* Co3Si [Pm-3m, #221], +1.5% biaxial strain in (111), no Poisson relaxation: SevenNet-l3i5 (machine-learned potential) (remark: without LO-TO splitting) ω_max(Γ) 284 cm^-1
* AgS2Y [P2/m, #10]: r2SCAN (remark: without LO-TO splitting) ω_max(Γ) 318 cm^-1
* MgRhNi2C [P4/mmm]: PBEsol (remark: without LO-TO splitting) ω_max(Γ) 560 cm^-1
* BrIPb [R-3m, #166], biaxially strained by -2% in the (0001) plane: HSE06+D3 (remark: without LO-TO splitting) ω_max(Γ) 138 cm^-1
* half-Heusler GePdTi, biaxially strained by +1.5% in the (110) plane: r2SCAN (remark: without LO-TO splitting) ω_max(Γ) 244 cm^-1
* P4Pd4Zr3 [I-42m, #121]: HSE06 (remark: without LO-TO splitting) ω_max(Γ) 376 cm^-1
* Heusler Co2GeMn, biaxially strained by -1.5% in the (001) plane: PET-OMat-S (machine-learned potential) (remark: without LO-TO splitting) ω_max(Γ) 272 cm^-1
* Al2InN4Sc [P-4m2, #115], at 5 GPa: r2SCAN (remark: without LO-TO splitting) ω_max(Γ) 780 cm^-1
* BaCdSr2 [I4/mmm, #139], lattice fixed to that of BaSr2Zn: HSE06 (remark: without LO-TO splitting) ω_max(Γ) 108 cm^-1
* β-AlCo, shear strain of +1.5% between the [001] and [110] directions: r2SCAN (remark: without LO-TO splitting) ω_max(Γ) 359 cm^-1
* Al3PdSi2Y3 [P-62m, #189]: HSE06 (remark: without LO-TO splitting) ω_max(Γ) 324 cm^-1
* CO2 [R-3m, #166], at 1.5 GPa: rVV10 (remark: without LO-TO splitting) ω_max(Γ) 2250 cm^-1 [experiment: CO2 (alpha-CO2 (cubic), Pa-3): highest zone-centre phonon 2344 cm⁻¹ (film, 65 K, infrared transmission spectroscopy)]
* Ba2FO3Y [P4/nmm, #129]: HSE06 (remark: without LO-TO splitting) ω_max(Γ) 572 cm^-1
* BrLu3O4 [P4/mmm, #123]: r2SCAN (remark: without LO-TO splitting) ω_max(Γ) 573 cm^-1
* LiScNiSi [F-43m], +2.4% biaxial strain in the (001) plane: PET-OMat-S (machine-learned potential) (remark: without LO-TO splitting) ω_max(Γ) 436 cm^-1
* AgZrZnSn [Pmmm]: PBEsol (remark: without LO-TO splitting) ω_max(Γ) 225 cm^-1